Computed values

| Compound | Symmetry | System | measured | Method | Volume [Å³/atom] |
|---|---|---|---|---|---|
| LiSi2N3 | Cmc21 | - | - | r2SCAN | 10 |
| KTh2C2Te2 | C2/m | - | - | r²SCAN+rVV10 | 26 |
| ScCu3 | I4/mmm | - | - | r2SCAN | 14 |
| Rb2ScInO4 | P-3m1 | - | - | r2SCAN | 15 |
| Li4Pd3H3 | #123 | - | - | r2SCAN | 10 |
| Ag2ZnBr4 | #70 | - | - | r²SCAN+D4 | 28 |
| PbO2 | Pnma | - | PbO2 (P42/mnm): volume 13.88 Å³/atom (diffraction) | r2SCAN | 15 |
| CoRhGe | #62 | - | - | r2SCAN | 13 |
| PrFeSi | #129 | - | - | r2SCAN | 20 |
| CsThAu4 | P6/mmm | - | - | r2SCAN | 29 |
| TlBaOBr | #11 | - | - | rev-vdW-DF2 | 26 |
| CaMgSc2O5 | #63 | - | - | r2SCAN | 11 |
| Ti3Cd2 | #164 | - | - | r2SCAN | 19 |
| CsRhPb4 | #125 | - | - | PBE | 36 |
| ordered GaSb0.25As0.75 | #121 | - | - | r²SCAN+rVV10 | 24 |
| YZr2AlN | #63 | - | - | r2SCAN | 19 |
| NiIn2 | #166 | - | - | r2SCAN | 19 |
| Mg2InNbO6 | #146 | - | - | r2SCAN | 11 |
| LiGaI2 | #11 | - | - | r²SCAN+rVV10 | 36 |
| EuPd3 | #221 | - | - | r2SCAN | 18 |
| hcp cadmium | - | - | volume 21.59 Å³/atom (diffraction) | r2SCAN | 22 |
| CsCl-type IrGa | #221 | - | volume 13.55 Å³/atom (diffraction) | r2SCAN | 14 |
| TlHfTe2 | #156 | - | - | r2SCAN | 33 |
| TlZrTe2 | R3m | no spin | - | r²SCAN+rVV10 | 30 |